LiCuHfBr6 (space group R3)
functional: optB88-vdW
calculated band-gap energy: 1.89 eV

Pt2SeS (space group Fmmm), -1.5% axial strain in the [100] direction
functional: DD-r2SCANH
calculated band-gap energy: 0.96 eV

Hf3TaPd2 (space group P4mm), on the lattice of Hf3ZrPd2
functional: r2SCAN meta-GGA
calculated band-gap energy: 0.00 eV

HfCoZn (space group Cmcm), -0.75% uniaxial strain along [100]
functional: HSE12s+SOC
calculated band-gap energy: 0.00 eV

Ta2Si (ditantalum silicide) (space group I4/mcm), +2.4% isotropic strain within the (110) plane
functional: HSE06 hybrid DFT
calculated band-gap energy: 0.00 eV
experiment: unstrained Ta2Si (I4/mcm): band gap 0 eV (metallic, no gap)

BaWN3 (space group C2/m)
functional: HSE06 hybrid DFT
calculated band-gap energy: 2.05 eV

Rb2LiYCl6 (space group Fm-3m)
functional: HSE06 hybrid DFT
calculated band-gap energy: 6.44 eV

YGaO2S (space group P4mm)
functional: DSH
calculated band-gap energy: 4.07 eV

Ga2AlN2P (space group Imm2), +1.5% biaxial strain in the (100) plane
functional: DFT-LDA
calculated band-gap energy: 0.00 eV

GeSi3 (space group P-4m2), [100]–[001] shear strain: +4.5%
functional: OFR2
calculated band-gap energy: 0.20 eV

LaSc5O9 (space group Cm), -1.6% uniaxial strain along [010]
functional: r2SCAN meta-GGA
calculated band-gap energy: 3.58 eV

Y2In2Se (space group R-3m)
functional: HSE12
calculated band-gap energy: 0.00 eV

Rb2HfCl6 (rubidium hafnium chloride) (space group R-3)
functional: HSE06 hybrid DFT
calculated band-gap energy: 5.08 eV

Co4P4Se3S (space group R3)
functional: HLE16
calculated band-gap energy: 0.54 eV

ZnCN2 (zinc cyanamide) (space group R-3m), -1.6% isotropic strain within the (11-20) plane
functional: B3LYP
calculated band-gap energy: 3.60 eV
experiment: unstrained ZnCN2 (I-42d): band gap 4.32 eV (indirect gap)

K3Y2LuTe6 (space group C2/m)
functional: HSE06 hybrid DFT
calculated band-gap energy: 2.04 eV

Lu2Hf2O5Se2 (space group I4/mmm)
functional: DD-RSH-CAM
calculated band-gap energy: 3.74 eV

HfWSi2C4 (space group P3m1)
functional: HSE06 hybrid DFT
calculated band-gap energy: 0.00 eV

Be2Zn2S3Te (space group Amm2), under 4 GPa
functional: HSE06 hybrid DFT
calculated band-gap energy: 2.55 eV

CaYAu2Ga4 (space group Amm2)
functional: HISS
calculated band-gap energy: 0.00 eV

ScAlN2 (space group R-3m)
functional: HSE06 hybrid DFT
calculated band-gap energy: 1.56 eV

Ti2PdAl3 (space group R-3m)
functional: r2SCAN-L
calculated band-gap energy: 0.00 eV

NaAlSi (space group P4/nmm)
functional: DFT-LDA
calculated band-gap energy: 0.00 eV
experiment: band gap 0 eV (a metal, no gap)

Rb2NaLiBr4 (space group P4mm)
functional: WC
calculated band-gap energy: 3.53 eV

YLu2F3Br6 (space group C2/m), +1% axial strain in the [001] direction
functional: HSE06+D3(BJ)
calculated band-gap energy: 4.84 eV

L21 MnCo2Al, +2.4% isotropic strain within the (111) plane
functional: DFT (PBEsol)
calculated band-gap energy: 0.00 eV

Ag2HgSiTe4 (space group Pmn21)
functional: LC-ωPBE
calculated band-gap energy: 5.15 eV

Mg4CoNiO6 (space group C2/m)
functional: HSE06 hybrid DFT
calculated band-gap energy: 4.34 eV

In3AlO6 (space group P-6m2), +1.6% axial strain in the [11-20] direction
functional: HSE06 hybrid DFT
calculated band-gap energy: 2.75 eV

GaBiSe4 (space group Cmmm)
functional: HSE06 hybrid DFT
remark: doubtful: it relaxed to a cell whose proportions differ from the given one's by over 8%
calculated band-gap energy: 0.00 eV

RbSc2Cl7 (space group Cmmm), -3% biaxial strain in the (001) plane
functional: DFT-LDA
calculated band-gap energy: 2.18 eV

AgTaCl6 (space group R-3), +1.5% biaxial strain in the (0001) plane, other dimensions held
functional: RS-DDH+SOC
calculated band-gap energy: 4.20 eV